Calculated properties

[DFT-r2SCAN] monoclinic Sn3Pb4S7 (No. 8), neutral missing lead atom (VPb) (site 3 of 4), 42 atoms per supercell: calculated widest gap near the Fermi level = 0.427 eV, calculated gap between filled and empty levels = 0.427 eV
[RS-DDH] tetradymite (Bi2Te2S) (No. 166): calculated widest gap near the Fermi level = 0.570 eV, calculated gap between filled and empty levels = 0.570 eV; vs experimental value: band gap = 0.22 eV (polycrystal, from the Seebeck coefficient against temperature)
[DFT-r2SCAN] Ga2AlBAs4 (Cm), S substituting for As (site 1 of 4), 1 in 36: calculated widest gap near the Fermi level = 0.877 eV, calculated gap between filled and empty levels = 0.000 eV
[DFT-HSE06] triclinic HgCd5MgTe7 (No. 1): calculated widest gap near the Fermi level = 1.456 eV, calculated gap between filled and empty levels = 1.456 eV
[r2SCAN0] c-Zr3N4 (No. 220), nickel substitutional on zirconium (NiZr), site fraction 1/12 (remark: doubtful: the cell isn't fully relaxed): calculated widest gap near the Fermi level = 0.707 eV, calculated gap between filled and empty levels = 0.000 eV, net spin moment of the cell = 0.750 μB, largest spin moment on one atom = 1.552 μB; vs experimental value: undoped Zr3N4 (cubic (c-Zr3N4), I-43d): band gap = 1.6 eV
[rev-vdW-DF2] trigonal Zr4S7Se (No. 156), tantalum substitutional on zirconium (TaZr) (site 2 of 4), site fraction 1/12 (remark: doubtful): calculated widest gap near the Fermi level = 0.319 eV
[HISS] Pb6SeTe5 (Pmmm), neutral Te vacancy (site 3 of 3), 24-atom cell: calculated widest gap near the Fermi level = 0.591 eV, calculated gap between filled and empty levels = 0.591 eV
[DFT-r2SCAN] plumboselite (Pb3SeO5), antimony substitutional on selenium (SbSe), site fraction 1/4: calculated widest gap near the Fermi level = 2.448 eV, calculated gap between filled and empty levels = 0.393 eV
[MN15] Zn4SSe3 (Amm2), Te substituting for S, 16.7% Te: calculated widest gap near the Fermi level = 3.737 eV, calculated gap between filled and empty levels = 3.737 eV
[DD-RSH-CAM] HgZn4S4Se (R3m): calculated widest gap near the Fermi level = 2.329 eV, calculated gap between filled and empty levels = 2.329 eV
[DFT-PBEsol] triclinic Ge2Bi2Te5 (No. 1), arsenic substitutional on tellurium (AsTe) (site 10 of 10), site fraction 1/20: calculated widest gap near the Fermi level = 0.307 eV, calculated gap between filled and empty levels = 0.000 eV
[r2SCAN+D3(BJ)] monoclinic Na2GeS3 (No. 14), arsenic substitutional on sulfur (AsS) (5-fold site), site fraction 1/12 (remark: doubtful): calculated widest gap near the Fermi level = 1.425 eV